We ran DFT (LDA) on Hf3Ti3PtAl2 [Amm2] and found that its DOS at the Fermi level is 0.991 states/eV per atom.
When tetragonal cadmium hafnium lead oxide (Cd2HfPbO6) [I4/m] is calculated with RPBE (remark: doubtful: it includes the strain energy of another functional's geometry), the formation enthalpy is -1.40 eV/atom.
When AlBSb2 [R3m] (+2.25% biaxial strain in the (0001) plane) is calculated with DFT (r2SCAN), the cell volume per atom is 24.7 A^3/atom.
We ran PBE+U on orthorhombic lithium zinc cobalt fluoride (Li2ZnCoF7) [Imma] and found that its unit cell dimension a is 7.455 Å, its lattice constant b is 10.27 Å and its length of lattice vector c is 6.826 Å.
We ran rev-vdW-DF2 on trigonal CuGeSb2S5 [P3m1] (+1% (0001) biaxial strain) and found that its cell volume per atom is 20.9 A^3/atom.
We ran PBE+D3(BJ) on monoclinic gold aluminum chloride (AuAlCl4) [C2/m] and found that its orientationally averaged effective hole mass (harmonic average) is 2.739 m0.
In experiments on unstrained NbRu (β' martensite, tetragonal, P4/mmm), a = 3.11 Å (intermediate-temperature phase). When β′-NbRu (-1% [110] uniaxial strain) is calculated with DFT (PBEsol), the unit cell dimension a is 3.022 Å, the length of lattice vector c is 3.377 Å, the density ρ is 10.45 g cm⁻³, the average nearest-neighbour interatomic distance is 2.711 Å, the shortest center-to-vertex distance in the Ru coordination polyhedron is 2.711 Å and the longest Ru bond length in the first coordination shell is 3.377 Å.
When Zr4Ru2N [Fd-3m] is calculated with DFT (LDA), the calculated band-gap energy is 0.00 eV.
We ran TPSS on CaBr2 [P-3m1] (remark: doubtful: it includes the strain energy of another functional's geometry) and found that its ΔE relative to Pnnm is -15.99 meV/atom.
We ran DFT (r2SCAN) on tetragonal Nb-Ni-Al compound NbNiAl2 [I4/mmm] and found that its lowest optical-branch frequency at the BZ center (negative for an imaginary mode) is 137.4 1/cm.
When SnSF2 [P4/mmm] is calculated with hybrid DFT (HSE06), the calculated band-gap energy is 0.00 eV.
We ran DFT (LDA) on Pb4Sn3Se7 [R-3m] (-1% biaxial strain in the (0001) plane) and found that its cell volume per atom is 26.5 A^3/atom.
When orthorhombic chromium ruthenium arsenide (CrRuAs2) [Pmc21] (at the lattice parameters of CrFeAs2) is calculated with SCAN, the density of states within about 0.2 eV of the Fermi energy is 0.400 states/eV per atom, the spin polarization around the Fermi energy is -16.45 % and the largest single-site spin moment (m_max) is 2.296 μ_B.
Experimentally, unstrained AlCu (C2/m) has a volume of 14.03 Å³/atom (diffraction). We ran DFT (PBEsol) on rhombohedral Al-Cu compound AlCu [R-3m] (+1.2% [0001] uniaxial strain) and found that its cell volume per atom is 13.4 A^3/atom.
When CuPt-ordered In0.5Ga0.5Sb is calculated with PET-OMat-S (machine-learned potential) (remark: without LO-TO splitting), the highest Γ-point phonon frequency is 193 1/cm.
We ran PBE+D3(BJ) on GaAlAsSb [P3m1] and found that its cell volume per atom is 25.8 A^3/atom.